- TaHf2S2Se4 (P3m1): rVV10 average DOS within approximately ±0.2 eV of the Fermi level 0.332 states/eV per atom, G_VRH 24.91 GPa, E_Hill 61.57 GPa, C11 120.8 GPa, C12 26.91 GPa, C13 12.27 GPa
- TiZnGa (P-6m2): HSEsol bulk modulus K 132 GPa
- MgMoO4 (C2/c): r²SCAN minimum optical phonon frequency ω_min at the Γ point (imaginary modes negative) -142.9 cm-1, one-third of the trace of the high-frequency dielectric tensor 4.208, directionally averaged long-wavelength refractive index 2.051; vs expt.: MgMoO4 (C2/m): refractive index 1.83 (powder, at 589 nm, middle principal value, grain immersion in white light)
- In2Al3As4Sb (R3m): GGA-PBEsol (remark: without LO-TO splitting) maximum zone-center phonon frequency (no LO-TO splitting) 360 cm-1
- La4NiPt3Si4 (C2), at p = 0.5 GPa: r²SCAN+rVV10+SOC average DOS within approximately ±0.4 eV of the Fermi level 0.639 states/eV per atom
- Mg6ZnO7 (I4/mmm): GGA-PBEsol Debye temperature ΘD from the average sound velocity 836.6 K
- Pd3Pt3GeSi2 (P-6): SevenNet-0 (machine-learned potential) minimum optical phonon frequency ω_min at the Γ point (imaginary modes negative) 38.75 cm-1
- Pt4Cu3 (R3): SevenNet-0 (machine-learned potential) bulk modulus K 184 GPa
- Ruddlesden-Popper Sr2TiO4 (I4/mmm), +2.25% shear strain between [001] and [110]: vdW-DF-C09 strain energy 1.543 meV atom⁻¹, τ 1.649 GPa
- Cd4MgSe5 (I-4m2): PET-OMAD-S (machine-learned potential) bulk modulus K 50 GPa
- PdAl2 (P-62m): HSE03 theoretical E_gap 0.00 eV
- 2H-WSe2 (P63/mmc), -1.5% uniaxial strain along [11-20]: MS-PBEl theoretical E_gap 1.15 eV; vs expt.: unstrained WSe2 (layered bulk crystal, P63/mmc): band gap 1.32 eV (scanning tunnelling spectroscopy)
- HfCo2B2 (I4/mmm): DFT-LDA enthalpy of formation -0.80 eV atom⁻¹
- In6P3AsSb2 (P3m1): DFT-LDA enthalpy of formation -0.14 eV atom⁻¹
- SrAg2Si2 (I4/mmm): GGA-PBEsol ρph(300 K) in the ab plane 11.15 μΩ cm, phonon resistivity ρph parallel to c at room temperature 7.309 μΩ cm, electron-phonon interaction constant lambda 0.235, conduction-electron mean free path at room temperature 16.25 nm
- LiCd2GaO4 (I-42m), at the lattice parameters of LiZn2GaO4: GGA-PBEsol minimum optical phonon frequency ω_min at the Γ point (imaginary modes negative) 92.44 cm-1
- Cd3Zn5S6Se2 (P3m1): MACE-MPA-0 (machine-learned potential) (remark: without LO-TO splitting) maximum zone-center phonon frequency (no LO-TO splitting) 308 cm-1
- Hf2Au3Rh (P4mm): OFR2 average DOS within approximately ±0.2 eV of the Fermi level 0.445 states/eV per atom
- Cs2HgBr (Cmcm): r²SCAN+SOC average DOS within approximately ±0.4 eV of the Fermi level 0.419 states/eV per atom
- NaKInGaF6 (F-43m): GGA-PBEsol (remark: without LO-TO splitting) maximum zone-center phonon frequency (no LO-TO splitting) 523 cm-1
- LiAgS (Cmme): GGA-PBEsol enthalpy of formation -0.71 eV atom⁻¹
- ZrNiSi (P6_3mc), at the lattice parameters of TiNiSi: AM05 average DOS within approximately ±0.2 eV of the Fermi level 0.256 states/eV per atom
- InMgF3 (Pm-3m): GGA-PBEsol harmonic mean of the directional hole effective masses 1.395 m0, G_VRH 36.32 GPa, E_Hill 94.00 GPa, C11 119.9 GPa, C12 54.18 GPa
- Y3GaO6 (Cmc2_1), at p = 4 GPa: r²SCAN (remark: without LO-TO splitting) maximum zone-center phonon frequency (no LO-TO splitting) 689 cm-1